Simulation summary

Crystal; Space group; expt.; Functional; Remark; ΔH_f [eV per atom]
Zn3In2Se6; R3; -; DFT-HSE06; -; -0.77
IrMoO5; Amm2; -; MS-B86bl; doubtful: it includes the strain energy of another functional's geometry; -1.07
MnS2 (manganese disulfide); P63mc; MnS2 (Pa-3): formation enthalpy -210 kJ/mol (298 K, thermochemical tables); optPBE-vdW; -; -0.72
Ca2AuGaSe4; I-42m; -; DFT-PBEsol; -; -0.97